Computed values

| crystal | space group | system | method | result | expt. |
|---|---|---|---|---|---|
| chalcopyrite magnesium germanium phosphide | - | Mn-on-Mg substitution (Mn_Mg), 1 of 8 replaced | r2SCAN | theoretical maximum bandgap in the neighbourhood of the Fermi energy 1.275 eV; theoretical energy gap between occupied and unoccupied states 1.275 eV | undoped MgGeP2 (sphalerite, F-43m): band gap 2.0 eV |
| SnSi₄CGe₄ | I4̄m2, no. 119 | neutral Si antisite on the C site (Si_C), 50-atom cell, μ_i = μ_i(pure element) | PBEsol | formation energy E_f -2.7 eV | - |
| wurtzite cadmium sulfide | - | - | DSH | theoretical maximum bandgap in the neighbourhood of the Fermi energy 2.783 eV; theoretical energy gap between occupied and unoccupied states 2.783 eV | band gap 2.42 eV |
| Mg2CuF8 | C2/m | - | mTASK | largest local spin magnetic moment μ_spin 0.595 μ_B | - |